hexagonal Al2SeS (P-6m2), Sn substitutional on Al (next to 1 Al and 3 S), substitution level 1/16 | PBE+D3(BJ) | substitution energy 1.71 eV
Pt2GeSi (P21/m) | PBE | cell parameter a 5.735 Å | b-axis lattice constant 3.673 Å | unit cell dimension c 6.140 Å | mass per unit volume 12.61 g/cm3 | mean nearest-neighbour distance 2.464 Å | β (conventional cell) 90.25 deg
monoclinic Ge5Sn3 (Pm), Ga substitutional on Sn (site 3 of 3), x_Ga = 8.33% | PBEsol | density of electronic states g(E) within roughly 0.4 eV on either side of the Fermi level 0.116 states/eV per atom
GaAl2Sb2As (Imm2) | PBE | enthalpy of formation -0.23 eV/atom
(110) tetragonal TiZrCN surface (P4/mmm), 6.7-Å-thick slab | LDA (remark: doubtful: it includes the strain energy of another functional's geometry) | surface energy σ 1.68 J m⁻²
trigonal In4TeSeS2 (P3m1), neutral In-on-S antisite (site 1 of 2), simulation box of 32 atoms | PBE+D3(BJ) (remark: doubtful) | M_tot per cell 0.415 μB | maximum atom-resolved spin moment 0.043 μB
(10-10) hexagonal cadmium(II) sulfide surface, 10.9-Å-thick slab | PBE | mean nearest-neighbour distance 2.509 Å | slab thickness between the outermost nuclei 8.920 Å | minimum distance between any two atoms 2.438 Å
InAlSb2 (R3m), (11-20) surface, 11.1 Å film | SevenNet-0 (machine-learned potential) | surface energy σ 0.36 J m⁻²
rutile-type iridium dioxide, neutral O vacancy defect, Ir-rich environment, 24 atoms per supercell | SevenNet-0 (machine-learned potential) | formation enthalpy 1.95 eV
monoclinic WMo3 (P2/m) | PBE | density of electronic states g(E) within roughly 0.4 eV on either side of the Fermi level 0.612 states/eV per atom
(11-20) rhombohedral RuRh surface (R-3m), 8.0-Å-thick slab | PBE | work function Φ 4.14 eV
trigonal AgCuAl (P3m1), neutral Ag-on-Cu antisite, simulation box of 27 atoms | PBE+D3(BJ) | density of electronic states g(E) within roughly 0.4 eV on either side of the Fermi level 0.310 states/eV per atom
tetragonal BaCu3Ga4 (P4/mmm), Co substitutional on Cu (8-fold site), x_Co = 8.33% | PBE | density of electronic states g(E) within roughly 0.4 eV on either side of the Fermi level 0.456 states/eV per atom
rhombohedral WSiC2 (R3m), neutral Si vacancy defect, simulation box of 28 atoms | PBEsol | mean radial shift ⟨Δr⟩ of the defect's first neighbours (negative if inward) 0.286 Å | largest host-atom relaxation distance 0.311 Å
cubic CdZnAl4O8 (F-43m), neutral Al vacancy defect, simulation box of 28 atoms | revTPSS | calculated max. energy gap near EF 2.547 eV | calculated energy separation between the highest filled and lowest empty states 0.000 eV
trigonal Fe5Co (P-3m1), Cu substitutional on Fe (site 3 of 3), 20% Cu doping, in-plane biaxial strain of -0.8%, (0001) orientation (pseudocubic {111}) | r2SCAN | density of electronic states g(E) within roughly 0.4 eV on either side of the Fermi level 0.770 states/eV per atom | spin polarization near the Fermi level -65.22 % | M_tot per cell 12.62 μB | maximum atom-resolved spin moment 2.789 μB
(100) orthorhombic TiVO4 surface (Pmn2_1), 7.4-Å-thick slab | PBEsol+U (remark: doubtful: it includes the strain energy of another functional's geometry) | surface energy σ 0.62 J m⁻²
tetragonal CeAgCuGe2 (I-4m2) | PBE | elastic stiffness coefficient c13 66.70 GPa | elastic stiffness coefficient c33 137.8 GPa | elastic stiffness coefficient c44 54.67 GPa
molybdenum(IV) sulfide (MoS2), nanosheet | HSE06@PBE | calculated max. energy gap near EF 2.224 eV | calculated energy separation between the highest filled and lowest empty states 2.224 eV
rhombohedral SrHfCO (R3m), P substitutional on O, substitution level 1/7 | r2SCAN (remark: doubtful: it includes the strain energy of another functional's geometry) | substitution energy 5.41 eV
rhombohedral AuAg (R-3m), Zn substitutional on Au, x_Zn = 25% | PBE | density of electronic states g(E) within roughly 0.4 eV on either side of the Fermi level 0.295 states/eV per atom
cubic Fe3Ge (Pm-3m) | LAK | density of electronic states g(E) within roughly 0.4 eV on either side of the Fermi level 0.378 states/eV per atom | spin polarization near the Fermi level -3.09 % | maximum atom-resolved spin moment 2.723 μB [expt.: ordered moment = 2.2 μB (for Fe, magnetization and Mossbauer spectroscopy)]
(001) B1 magnesium sulphide surface, 7.8-Å-thick slab | HSE06@PBE | VBM depth below vacuum 6.23 eV
(11-20) rhombohedral CdZnTe2 surface (R3m), 9.0-Å-thick slab | HSE06@PBE | VBM depth below vacuum 5.75 eV
RhCuAl4 (I422) | PBE (remark: doubtful) | density of electronic states g(E) within roughly 0.2 eV on either side of the Fermi level 0.361 states/eV per atom
trigonal Zn3S2Se (P3m1), neutral Zn vacancy defect (site 2 of 6), 36-atom simulation cell, with respect to the elemental phases | PBE+D3 (remark: doubtful: it includes the strain energy of another functional's geometry) | formation enthalpy 3.55 eV
orthorhombic Ti2Ni2SiGe (Pmn2_1) | PBE | average bond length from Si to its 9 closest atoms 2.493 Å
(11-20) rhombohedral CdZnSeTe surface (R3m), 19.7-Å-thick slab | HSE06@PBE | calculated Eg^dir 1.722 eV
ScCd3 (P63/mmc), neutral Sc vacancy, 24-atom cell | r2SCAN | density of electronic states g(E) within roughly 0.4 eV on either side of the Fermi level 0.557 states/eV per atom
hexagonal indium (In) (P6_3/mmc), (0001)-oriented surface, 13.6-Å-thick slab | PBEsol | work function Φ 3.98 eV [expt.: In (tetragonal, In type, I4/mmm): work function = 4.08 eV]
orthorhombic lithium cuprate (Li2CuO2) (Immm), (010)-oriented surface, 3.6-Å-thick slab | CHGNet 0.3.0 (machine-learned potential) | surface energy σ 0.48 J m⁻²
(110) vacancy-ordered double perovskite cesium hexabromoplatinate surface, 3.8-Å-thick slab | PBEsol | mean nearest-neighbour distance 2.711 Å | slab thickness between the outermost nuclei 3.540 Å | minimum distance between any two atoms 2.476 Å